formula & symmetry & method & average volume per atom [Å3/atom] & experiment \\
\hline
GeAs2Se4 & P42/m & r²SCAN+rVV10 & 29.2 & - \\
Hf$_{3}$C$_{2}$S & P6$_{3}$/mmc & r²SCAN & 14.1 & - \\
layered perovskite TiSr$_{2}$O$_{4}$ & - & r²SCAN & 13.6 & volume 13.58 Å³/atom (diffraction) \\
IrBa$_{3}$C & Pmmm & r²SCAN & 39.3 & - \\
Nb$_{3}$LaO$_{9}$ & P-3c1 & r²SCAN & 13.9 & - \\
MnTa3S6 & P6322 & r²SCAN+rVV10 & 18.0 & - \\
Rh$_{5}$La$_{6}$ & Amm2 & r²SCAN & 25.9 & - \\
VK$_{2}$RbSe$_{3}$S & Pnma & r²SCAN+rVV10 & 30.1 & - \\